Task: estimate the DFT-HSE06 result for CsYMnSe3 (space group Cmcm).
Answer: calculated band gap E$_{g}$ 3.00 eV

Task: estimate the r2SCANh result for the lanthanum cobalt oxide LaCoO$_{3}$ (space group P$\bar{1}$).
Answer: E$_{form}$ -2.62 eV per atom
Measurements on LaCoO3 (R-3c) find a formation enthalpy of -1232 kJ/mol (powder, 298.15 K, acid solution calorimetry).

Q: What does DFT-r2SCAN give for Br2 Cl2 O4 Si3 (space group I4$_{1}$)?
A: The calculated lowest direct bandgap is 6.11 eV.

Q: What does r2SCAN+rVV10 give for F2 O10 Si4 V3 (space group C2/m)?
A: The E$_{form}$ is -2.91 eV per atom.

Q: What does DFT-PBE give for Gd$_{3}$Ni$_{2}$ intermetallic (space group C2/m)?
A: The maximum local magnetic moment is 7.04 μ_B, the J$_{s}$ is 0.77 T, the magnitude of the spin polarization at the Fermi level is 4 % and the magnetic energy difference ΔE = E$_{other}$ − E$_{FM}$ (lowest-energy other order) is -1 meV per magnetic atom.
Measurements on Gd3Ni2 (C2/m) find a net moment of 4.2 μB/atom (at 5 K, by magnetisation, on a polycrystal).

Q: What does r2SCAN+rVV10 give for the cesium copper zirconium telluride CsCuZrTe$_{3}$ (space group P2/m)?
A: The average volume per atom is 33.0 A^3/atom.

Q: What does DFT-r2SCAN give for Bi1 Fr1 O6 Ra1 Th1 (space group P4/nmm)?
A: The average volume per atom is 17.5 A^3/atom.

Q: What does r2SCAN+rVV10 give for the lutetium silver selenide LuAgSe$_{2}$ (space group P2$_{1}$2$_{1}$2$_{1}$)?
A: The theoretical density is 7.80 g/cm³, the formation energy ΔE$_{cp}$ relative to the most competing phases is 7 meV per atom and the cohesive energy E$_{c}$ is 4.64 eV per atom.
As measured, it has a density of 7.64 g/cm³ (orthorhombic, AgErSe2 type, X-ray density).

Q: What does DFT-r2SCAN give for SrCaMg2Al2 (space group Imm2)?
A: The average volume per atom is 25.6 A^3/atom.

Task: estimate the DFT-PBE result for B2 F7 Na1 (space group P2$_{1}$2$_{1}$2).
Answer: average volume per atom 15.8 A^3/atom

Q: What does DFT-r2SCAN give for ZrNbAl4 (space group F-43m)?
A: The shear modulus G is 100 GPa and the elastic modulus is 241 GPa.

Task: estimate the DFT-r2SCAN result for the mercury selenide HgSe (space group R$\bar{3}$).
Answer: formation energy ΔE$_{cp}$ relative to the most competing phases 64 meV per atom and cohesive energy E$_{c}$ 1.69 eV per atom
Measurements on HgSe (F-43m) find a cohesive energy of 344 kJ/mol (heats of formation).

Task: estimate the DFT-r2SCAN result for Co4Pd3Pt (space group R-3m).
Answer: average volume per atom 13.2 A^3/atom

Task: estimate the DFT-r2SCAN result for olivine-type Na$_{2}$ZnCl$_{4}$.
Answer: E$_{form}$ -1.81 eV per atom

Task: estimate the r2SCAN+rVV10 result for the cesium copper bromide Cs$_{3}$Cu$_{2}$Br$_{5}$ (space group Cmcm).
Answer: E$_{form}$ -1.37 eV per atom

Task: estimate the r2SCAN+rVV10 result for Br1 Cl2 Cs1 Sn1 (space group P4/mmm).
Answer: average volume per atom 35.2 A^3/atom

Q: What does DFT-HSE06 give for Mg2Be2TiN4 (space group R-3m)?
A: The calculated band gap E$_{g}$ is 1.74 eV.

Task: estimate the DFT-PBE result for the manganese rhodium arsenide MnRhAs (space group F$\bar{4}$3m).
Answer: calculated band gap E$_{g}$ 0.00 eV

Task: estimate the BEEF-vdW result for the zinc beryllium nitride ZnBe$_{2}$N$_{2}$ (space group I$\bar{4}$m2).
Answer: calculated band gap E$_{g}$ 1.91 eV

Task: estimate the DFT-r2SCAN result for B3 Co2 Fe2 P1 (space group P2$_{1}$/m).
Answer: average volume per atom 8.7 A^3/atom

Q: What does r2SCAN+U give for CaCo4O5 (space group C2/c)?
A: The average volume per atom is 13.0 A^3/atom.

Task: estimate the DFT-r2SCAN result for the tantalum vanadium oxide TaVO$_{4}$ (space group Cmmm).
Answer: average volume per atom 11.1 A^3/atom

Q: What does DFT-r2SCAN give for the lithium nickel sulfide LiNiS$_{2}$ (space group I$\bar{4}$2d)?
A: The theoretical density is 2.89 g/cm³, the formation energy ΔE$_{cp}$ relative to the most competing phases is 182 meV per atom and the cohesive energy E$_{c}$ is 3.71 eV per atom.

Q: What does r2SCAN+rVV10 give for Cs2TlInF6 (space group Fm-3m)?
A: The average volume per atom is 20.6 A^3/atom.